Within r2SCAN+rVV10, BaGdCl5 in C2/c is found to have a bulk modulus of 45 GPa.

Sr4Pd3Au in Pmm2 was studied in r2SCAN, where its bulk modulus equals 43 GPa.

When CuInSe2 (I-42d) is measured, the bulk modulus is 72 GPa (X-ray diffraction in a diamond anvil cell). Within r2SCAN+rVV10, CuInSe$_2$ in I$\bar{4}$2m, no. 121 is found to have a bulk modulus of 27 GPa.

Within r2SCAN, AgCuPd2F8 in P-1 is found to have a bulk modulus of 55 GPa.

Zr$_3$Se$_2$ in I4/mmm, no. 139 was studied in r2SCAN+rVV10, where its bulk modulus equals 71 GPa.

Within r2SCAN+U, inverse spinel CoGa$_2$O$_4$ in Imma, no. 74 is found to have a bulk modulus of 205 GPa.

MgRuGe$_2$ in Cmcm, no. 63 was studied in r2SCAN, where its bulk modulus equals 118 GPa.

MnRuZn$_2$ in I4/mmm, no. 139 was studied in r2SCAN, where its bulk modulus equals 148 GPa.